Calculations on TiMoN2 (P3m1, No. 156) with MACE-MPA-0 (machine-learned potential) yield an E_form of -0.97 eV atom⁻¹. With r²SCAN, we obtain for HfNbTi2O8 (Pmmm, No. 47) (at 4 GPa) a maximum distance from Hf to its first-shell neighbors of 2.060 angstrom and a volumetric change of -1.627 %. Calculations on Ag2LiScI6 (Fm-3m, No. 225) (at 6 GPa) with MACE-MPA-0 (machine-learned potential) yield a cell volume per atom of 30.7 A^3/atom. Calculations on Pb3Sn2ZnS6 (P4mm, No. 99) (at 0.5 GPa) with r²SCAN yield a cell volume per atom of 24.7 A^3/atom. With PBE, we obtain for PbCdSSe (Pmm2, No. 25) a density of 6.508 g/cc, an average nearest-neighbor distance of 2.742 angstrom, a lattice parameter a of 4.322 angstrom, a unit cell dimension b of 5.747 angstrom, a lattice parameter c of 4.424 angstrom and a mean Cd-site bond distance (CN = 6) of 3.082 angstrom. Calculations on B2 CoFe (Pm-3m) with r²SCAN+rVV10 yield a cell volume per atom of 11.3 A^3/atom. As measured, CoFe (Pm-3m) has a volume of 11.66 Å³/atom (diffraction). Calculations on Ga2NP (P3m1, No. 156) ((0001) biaxial strain, ε = -1.2%) with PET-OMAD-S (machine-learned potential) yield a strain energy per atom of 2.836 meV atom⁻¹ and an average in-plane stress (σxx + σyy)/2 (tensile > 0) of -2.486 GPa. Calculations on Zn2NCl (P3m1, No. 156) with LDA yield a calculated energy band gap of 0.00 eV. Experimentally, Zn2NCl (Pna21) has a band gap of 3.21 eV. Calculations on NbW3Se4Te4 (Pm) with r²SCAN+rVV10 (remark: doubtful) yield a density of states N(E) averaged over approximately EF ± 0.4 eV of 0.296 states/eV per atom. With revTPSS, we obtain for ZrSiO4 (Cmmm) (remark: doubtful: it includes the strain energy of another functional's geometry) an E_form of -2.87 eV atom⁻¹. As measured, ZrSiO4 (zircon, I41/amd) has a formation enthalpy of -2033.4 kJ/mol, or -3.5125 eV/atom (298 K). Calculations on NaGe2 (P-3m1) with PET-OMat-S (machine-learned potential) yield a cell volume per atom of 24.6 A^3/atom. With PBE, we obtain for OsAgS3 (R3c) (-2% biaxial strain in the (0001) plane) an εzz (z normal to the (0001) plane) of 3.322 %. Calculations on PbZnNCl (P3m1, No. 156) ((0001) biaxial strain, ε = +3%) with HSE06@PBE yield a calculated energy band gap of 1.95 eV. Calculations on SnSiO4 (Pc) with PBEsol yield a calculated energy band gap of 2.66 eV. Calculations on Sn2GeSiO8 (Pm) with MACE-MPA-0 (machine-learned potential) yield an E_form of -1.96 eV atom⁻¹. Calculations on wurtzite ZnO (P63mc) (-0.8% biaxial strain in the (0001) plane) with PBEsol yield an εzz (z normal to the (0001) plane) of 0.801 %. With r²SCAN, we obtain for WTiO4 (Pmn2_1, No. 31) ((001) biaxial strain, ε = +2%) a maximum distance from Ti to its first-shell neighbors of 2.054 angstrom and an εzz (z normal to the (001) plane) of -2.534 %. With PBE+D3(BJ), we obtain for PbSnO2 (P4mm, No. 99) a calculated lowest direct band-gap energy E_dir of 1.741 eV. Calculations on a sheet of ordered Sn0.75Ge0.25S2 (uniaxially strained by +3% along a shortest lattice vector) with PBEsol yield an electron effective mass m* of 0.41 m₀. With SevenNet-0 (machine-learned potential), we obtain for tin dioxide (P4_2/nmc, No. 137) (in the unit cell of ZrO2) a second-order elastic constant C11 of 264.1 GPa, a second-order elastic constant C12 of 232.8 GPa, a second-order elastic constant C13 of 74.40 GPa, a second-order elastic constant C33 of 236.9 GPa and a second-order elastic constant C44 of -28.51 GPa. Calculations on SnMgSeTe (P3m1, No. 156) with PW91 yield an electron effective mass m* of 0.22 m₀. Calculations on CoAgCu2 (P2/m, No. 10) with PBE yield a cell volume per atom of 13.3 A^3/atom. Calculations on strontium titanate (P4mm, No. 99) with rigid-ion Morse (force field) (remark: doubtful) yield a cell volume per atom of 12.1 A^3/atom. Experiment gives SrTiO3 (Pm-3m) a volume of 11.91 Å³/atom (diffraction). Calculations on ScZnTlC2 (P-4m2, No. 115) with PBEsol yield a density of 6.987 g/cc, an average nearest-neighbor distance of 2.265 angstrom, a lattice parameter a of 3.850 angstrom, a lattice parameter c of 5.431 angstrom and a mean Tl-site bond distance (CN = 6) of 2.599 angstrom. Calculations on 3C-silicon carbide with rev-vdW-DF2 yield a calculated lowest direct band-gap energy E_dir of 4.567 eV. In the lab, it shows a smallest direct gap of 6.0 eV (cubic, 300 K). Calculations on CsKCl2 (R-3m) (-0.5% biaxial strain in the (0001) plane) with PBE yield a calculated lowest direct band-gap energy E_dir of 4.893 eV. With HSEsol, we obtain for enargite-type copper selenophosphate a calculated energy band gap of 1.07 eV. In experiments on it, the band gap is 1.4 eV (powder, 295 K, diffuse reflectance). Calculations on PdNiSi2 (Pmn21) with PBE yield a cell volume per atom of 13.8 A^3/atom. Calculations on TiSnSi2O8 (Immm) with PBE yield an aggregate shear-wave velocity VS of 5.089 km/s and a Debye temperature (elastic) of 785.8 K. Calculations on ordered Si1.5Sn0.5C (P3m1, No. 156) (at 8 GPa) with rev-vdW-DF2 yield a lattice parameter a of 3.029 angstrom, a lattice parameter c of 10.35 angstrom, a density of 4.582 g/cc, an average nearest-neighbor distance of 2.004 angstrom, a shortest C–neighbor distance in the first coordination shell of 1.842 angstrom and a maximum distance from C to its first-shell neighbors of 1.898 angstrom. With r²SCAN, we obtain for iron platinum (R-3m, No. 166) (remark: doubtful: it includes the strain energy of another functional's geometry) an E_form of -0.19 eV atom⁻¹. Experimentally, FePt (P4/mmm) has a formation enthalpy of -0.2384 eV/atom (high-temperature direct synthesis calorimetry). Calculations on titanium orthosilicate (F-43m, No. 216) with PBE yield a bulk modulus K of 110 GPa.